DFT (r2SCAN) run on tetragonal Ta-Ti compound TaTi [P4/nmm, no. 129] finished: unit cell dimension a = 3.307 Å, c-axis lattice parameter = 6.466 Å, calculated density = 10.74 g/cc, average nearest-neighbor distance = 2.822 Å, shortest bond length from Ta to its first coordination sphere = 2.813 Å, longest Ta bond length in the first coordination shell = 3.307 Å
DFT (PBEsol) run on rhombohedral sodium neodymium oxide (NaNdO₂) [R-3m, no. 166] finished: unit cell dimension a = 3.504 Å, c-axis lattice parameter = 16.57 Å, calculated density = 5.633 g/cc, average nearest-neighbor distance = 2.401 Å, shortest bond length from O to its first coordination sphere = 2.348 Å, longest O bond length in the first coordination shell = 2.561 Å
rev-vdW-DF2 run on montroydite (HgO) [Pnma] finished: unit cell dimension a = 6.725 Å, calculated density = 10.79 g/cc [experiment: a = 6.612, b = 5.52, c = 3.521 Å (on the paper's own axes), density 11.14 g/cm³ (293 K, red form)]
DFT (r2SCAN) run on Zr2Ni4GaSb [P-3m1], -1% uniaxial strain along [1-100] finished: unit cell dimension a = 4.106 Å, c-axis lattice parameter = 8.200 Å, calculated density = 8.384 g/cc, average nearest-neighbor distance = 2.520 Å, shortest bond length from Sb to its first coordination sphere = 2.511 Å, longest Sb bond length in the first coordination shell = 2.519 Å